Measurements on KBe2BO3F2 (R32) find an optical gap of 8.45 eV (UV absorption edge). At the PBE level, KBBF (KBe2BO3F2) (R32) shows a computed band-gap energy of 6.04 eV.
At the rSCAN level, La<sub>2</sub>CoAlO<sub>6</sub> (P4/mmm) (under biaxial strain of +2% in the (100) plane, other dimensions fixed) shows a highest spin moment of any atom of 1.878 Bohr magnetons.
According to RPBE+D3, inverse perovskite Ca<sub>3</sub>PbO (under 1 GPa) has a K<sub>0</sub> of 49 GPa.
At the PBE+U level, NaTl<sub>2</sub>CoF<sub>6</sub> (P-1) shows a magnetic moment of 0.00 Bohr magnetons per atom.
According to PBE, a two-dimensional (2D) nanosheet of W<sub>2</sub>Se<sub>3</sub>S has a unit cell dimension a of 6.568 Å, a length of lattice vector b of 11.38 Å, a mean nearest-neighbour distance of 2.481 Å, a vertical distance between the top and bottom atoms of 3.445 Å, a minimum first-shell coordination distance d<sub>min</sub> of W of 2.414 Å and a d<sub>max</sub> from W to its first coordination shell of 2.554 Å.
According to PBEsol, PdNiIn<sub>2</sub>Sn<sub>4</sub> (P-3m1) has a D(E) averaged from about 0.2 eV below to about 0.2 eV above E<sub>F</sub> of 0.416 states/eV per atom.
At the PBE level, Mg2CdZn5Se8 (R3m) (-3% biaxial strain in the (0001) plane, other dimensions held) shows a mean nearest-neighbour distance of 2.469 Å, a minimum first-shell coordination distance d<sub>min</sub> of Cd of 2.589 Å and a d<sub>max</sub> from Cd to its first coordination shell of 2.619 Å.
According to PBEsol, HfTiGe2O8 (Pm) (+1.6% uniaxial strain along [010]) (remark: doubtful) has a hole effective mass (harmonic mean over directions) of 3.528 m₀.
At the PBE+D3(BJ) level, Janus SnSSe (P3m1) (biaxial ε<sub>∥</sub> = -1.2%, (0001) plane) shows a V/N of 23.7 A^3/atom.
According to PBE+U, Na2NiV3O10 (Pm) has a V/N of 13.7 A^3/atom.
At the PBE level, Ti<sub>2</sub>PBr (P-6m2) (biaxial ε<sub>∥</sub> = +1%, (0001) plane) shows a unit cell dimension a of 3.382 Å, a cell parameter along the c axis of 7.008 Å, a density of 4.944 g/cm^3, a mean nearest-neighbour distance of 2.551 Å, a minimum first-shell coordination distance d<sub>min</sub> of P of 2.472 Å and a d<sub>max</sub> from P to its first coordination shell of 2.472 Å.
At the PBE level, V<sub>6</sub>AlIn (Pm-3) shows a magnetic moment of 0.28 Bohr magnetons per atom.
At the r²SCAN level, MoPb<sub>2</sub> (P6<sub>2</sub>22) shows a K<sub>0</sub> of 99 GPa.
According to PBE, TiO<sub>2</sub>(B) ([001] axis strained uniaxially by +2.4%) has a d<sub>max</sub> from Ti to its first coordination shell of 2.211 Å and a mean strain normal to the load axis of -0.710 %.
Experiment gives Ga2O3 (β, C2/m) a band gap of 4.7 eV (approximate). According to r2SCAN+SOC, Ga<sub>2</sub>O<sub>3</sub> (R3m) has a computed band-gap energy of 2.70 eV.
At the GFN1-xTB (tight binding) level, GeC (Cm) ([010] axis strained uniaxially by -1.2%) shows a D(E) averaged from about 0.2 eV below to about 0.2 eV above E<sub>F</sub> of 0.170 states/eV per atom, an E(ε) − E(0) of 1.605 meV/atom and a σ (uniaxial, tension positive) of -3.210 GPa.
According to PBE, TiW (Cmmm) ([001] axis strained uniaxially by +2.4%) has a V/N of 16.3 A^3/atom.
According to PBEsol, Ru3NiSi8 (Cmmm) has a V/N of 14.3 A^3/atom.
According to CHGNet 0.3.0 (machine-learned potential), MgCaO<sub>2</sub> (R-3m) has a V/N of 11.8 A^3/atom.
At the PBE level, B2 SiRu shows a speed of sound (longitudinal, polycrystalline) of 6.830 km/s, a polycrystalline transverse sound velocity of 3.535 km/s and a θ<sub>D</sub> from elastic constants of 505.0 K.
At the PBE level, Cs<sub>2</sub>CuScI<sub>6</sub> (Fm-3m) shows a V/N of 39.9 A^3/atom.
At the PET-MAD-S 1.6 (machine-learned potential) level, Au<sub>2</sub>CuSn<sub>3</sub> (P6<sub>3</sub>/mmc) shows an E<sub>form</sub> of -0.09 eV/atom.
At the PW91 level, In<sub>2</sub>B<sub>5</sub>AlN<sub>8</sub> (P3m1) shows a D(E) averaged from about 0.4 eV below to about 0.4 eV above E<sub>F</sub> of 0.065 states/eV per atom.
At the HSE06 level, TiPS<sub>3</sub> (R-3) (remark: doubtful: a missing or small moment may come from starting with too little spin, or none) shows a magnetic moment of 0.00 Bohr magnetons per atom.
At the PET-OMat-S (machine-learned potential) level, Mn<sub>2</sub>NiAuAs<sub>2</sub> (R3m) shows an isotropic shear modulus μ (Hill approximation) of 20.49 GPa, a modulus of elasticity (Hill average) of 57.34 GPa, a second-order elastic constant C<sub>11</sub> of 122.8 GPa, a second-order elastic constant C<sub>12</sub> of 73.86 GPa, a second-order elastic constant C<sub>13</sub> of 82.68 GPa and a second-order elastic constant C<sub>33</sub> of 131.8 GPa.
According to PBE, a two-dimensional (2D) nanosheet of SnO (+2% in-plane biaxial strain) has an electron affinity (EA) of 2.46 eV.
According to r²SCAN, In<sub>2</sub>Al<sub>2</sub>S<sub>5</sub>O (C2) ([100] axis strained by +2%, remaining dimensions unchanged) has a CBM effective mass of 0.17 m₀.
At the r2SCAN+D3(BJ) level, MgHgCu (Imma) (remark: doubtful: it includes the strain energy of another functional's geometry) shows an E<sub>form</sub> of -0.02 eV/atom.
As measured, unstrained AlAs (zinc blende, F-43m) has a highest zone-centre phonon of 363 cm⁻¹ (Raman). According to PBE, zinc-blende AlAs (biaxial ε<sub>∥</sub> = +1%, (001) plane) (remark: without LO-TO splitting) has a highest phonon wavenumber at q = 0 (without LO–TO splitting) of 342 cm^-1.
In the lab, InTaO4 (P2/c) shows a volume of 11.98 Å³/atom (diffraction). According to MACE-MPA-0 (machine-learned potential), wolframite-type InTaO<sub>4</sub> has a V/N of 12.5 A^3/atom.
In experiments on Cu (Fm-3m), the volume is 11.60 Å³/atom (diffraction). According to revPBE, Cu (Fm-3m) has a V/N of 12.4 A^3/atom.
At the PBEsol level, BAlN2 (R3m) shows a lowest q = 0 optical phonon frequency ν<sub>opt</sub> (minus sign if imaginary) of 300.7 cm^-1.